At the r²SCAN level, a scheelite-type NaO$_{4}$I(001) slab (8.5 Å slab) shows an electron affinity of 5.75 eV.
At the r2SCAN+rVV10 level, neutral antisite W on the S sublattice ($\mathrm{W_{S}}$) (next to 1 Mo and 2 W) in TaWMo$_{2}$S$_{8}$ (No. 25) (supercell size: 24 atoms, reference: pure elements) shows a defect formation energy of 5.14 eV.
At the GGA-PBE level, Hf$_{5}$Si$_{3}$N (No. 193) shows a lattice constant a of 7.823 Å and a lattice constant c of 5.549 Å.
At the GGA-PBE level, Ge substituting for As in Fe4AsP (P4mm) (1 in 4) (remark: not the ground state) shows a substitution energy of 0.22 eV.
In the lab, CoTiO3 (R-3) shows a band gap of 2.36 eV (powder, UV-vis absorption). According to WC, CoTiO3 (R-3) has a calculated band gap of 0.00 eV.
When ZrN (Fm-3m) is measured, the band gap is 0 eV (a metal, no gap). According to rSCAN, rocksalt zirconium nitride has a calculated band gap of 0.00 eV.
According to GGA-PBE, a Fe$_{3}$Ni$_{2}$(110) slab (No. 139) (5.3 Å slab) has a mean distance to the nearest neighbour of 2.473 Å, a distance between the film's outermost nuclei of 3.522 Å and a shortest distance between two atoms of 2.467 Å.
At the r²SCAN level, a Sn$_{2}$CGe(100) slab (No. 31) (3.9 Å slab) shows an ionization potential of 4.80 eV.